Computed values

Ru-Mo-Al compound Ru3Mo3Al2 (space group R32, rhombohedral) by LDA → theoretical band gap 0.00 eV
ordered AlP0.2Sb0.8 (space group Imm2, orthorhombic) by Hartree-Fock → theoretical band gap 6.63 eV
Hg3Zn5S5Se3 (space group P3m1), +1.2% biaxial strain in the (0001) plane by HSE06 → theoretical band gap 0.83 eV
Mn-Au-Ga compound MnAu2Ga (space group Fm-3m, cubic), +1.2% uniaxial strain along [110] by HSE06 → theoretical band gap 0.00 eV
Rh-Au-Zn compound RhAu2Zn3 (space group P4/mmm, tetragonal), on the lattice of RhNi2Zn3 by HSE06 → theoretical band gap 0.00 eV
AgInI4 (silver indium iodide) (space group I-4, tetragonal), at 3 GPa by HSE06 → theoretical band gap 2.54 eV
ScSeF (space group P63/mmc, hexagonal), on the lattice of YSeF by HSE06 → theoretical band gap 2.17 eV
MgPtPdSi (magnesium platinum palladium silicide) (space group Pmmm, orthorhombic) by PBEsol → theoretical band gap 0.00 eV
orthorhombic MgSiN2 (space group Pna21) by PBEsol → theoretical band gap 4.04 eV [experiment: band gap = 5.6 eV (wurtzite-type superstructure, orthorhombic, powder, X-ray absorption and emission spectroscopy)]
Zr-Ti-Pd compound ZrTiPd (space group P4/nmm, tetragonal), -1.6% biaxial strain in the (001) plane by rev-vdW-DF2 → theoretical band gap 0.00 eV
CaCdSi2N4 (space group I-4, tetragonal), on the lattice of CaZnSi2N4 by PBEsol+U → theoretical band gap 2.67 eV
CsScHgBr6 (cesium scandium mercury bromide) (space group P312, trigonal), at 1 GPa by rMS-RPBEl → theoretical band gap 2.22 eV
ordered Mg0.5Zn0.5Te (space group P-4m2, tetragonal) by rSCAN → theoretical band gap 2.06 eV
Ru-Al compound RuAl (space group P213, cubic) by HISS → theoretical band gap 0.00 eV [experiment: RuAl (Pm-3m): band gap = 0 eV (metallic, no gap)]
ordered Mg0.25Cd0.75Se (space group Pmm2, orthorhombic) by HSE06 → theoretical band gap 1.95 eV
MgAl4As4Se (space group R3m, rhombohedral), on the lattice of CdAl4As4Se by HSE06 → theoretical band gap 2.08 eV
La-Lu-Zr-Ga compound LaLuZrGa2 (space group I-4m2, tetragonal) by HSE06 → theoretical band gap 0.00 eV
TaWSe2Te2 (space group P3m1), +1% biaxial strain in the (0001) plane by HSE06 → theoretical band gap 0.00 eV
arsenopyrite-type IrN2, -1.2% biaxial strain in the (010) plane by HISS → theoretical band gap 1.73 eV
Y-Pt-Cu compound YPt2Cu (space group P4/mmm, tetragonal) by PBEsol → theoretical band gap 0.00 eV
TiV2RuN2 (titanium vanadium ruthenium nitride) (space group Imm2, orthorhombic) by PBEsol → theoretical band gap 0.00 eV
Co-Cu-Al compound CoCu2Al3 (space group C2/m, monoclinic) by r2SCAN → theoretical band gap 0.00 eV
CsGaGeBrCl5 (space group P1, triclinic) by HSE06 → theoretical band gap 3.85 eV
SrGa2Te4 (strontium gallium telluride) (space group I422, tetragonal) by GW (G₀W₀@HSE06) → theoretical band gap 1.46 eV [experiment: SrGa2Te4 (I4/mcm): band gap = 0.93 eV (powder, 295 K, diffuse reflectance)]